## ordered Hf0.25Zr0.75O2 in R-3m, rhombohedral
SevenNet-0 (machine-learned potential) results
cell volume per atom: 11.3 Å³ per atom

## ordered Sn0.5Ge0.5Te in Cm, monoclinic
MACE-MPA-0 (machine-learned potential) results
cell volume per atom: 30.9 Å³ per atom

## ordered Sn0.5GeSi1.5N4 in Pm, monoclinic, (010) plane strained biaxially by -1.2%
PBE results
cell volume per atom: 11.9 Å³ per atom

## Al3PAs2 in P3m1, trigonal, (0001) plane strained biaxially by +1%
PBE+D3(BJ) results
cell volume per atom: 22.3 Å³ per atom

## ilmenite-type MgGeO3
LDA results
cell volume per atom: 9.4 Å³ per atom
lab value: volume = 9.67 Å³/atom (diffraction)

## ordered Ge0.125Si0.875 in Amm2, orthorhombic, uniaxially strained by +0.5% along [001]
Tersoff (force field) results
cell volume per atom: 20.4 Å³ per atom

## Bi2O2Se in I4/mmm, tetragonal, uniaxially strained by -0.75% along [001]
PET-OMat-S (machine-learned potential) results
cell volume per atom: 18.9 Å³ per atom
lab value: unstrained Bi2O2Se (I4/mmm): volume = 18.49 Å³/atom (diffraction)

## Cs2AgYF6 in I4/mmm
PBE results
cell volume per atom: 20.6 Å³ per atom

## Ti3Al in P63/mmc
LDA results
cell volume per atom: 15.6 Å³ per atom
lab value: volume = 16.72 Å³/atom (300 K, diffraction)

## Hg3CuS4 in Pmm2, orthorhombic, (010) plane strained biaxially by -2%
PET-OMAD-S (machine-learned potential) results
cell volume per atom: 22.3 Å³ per atom

## ordered PtS0.5Se0.5Te in Pm, monoclinic, (001) plane strained biaxially by +1%
optB88-vdW results
cell volume per atom: 23.6 Å³ per atom

## Au4PbSnP4 in Amm2, -1.5% biaxial strain in the (001) plane
MACE-MPA-0 (machine-learned potential) results
cell volume per atom: 21.0 Å³ per atom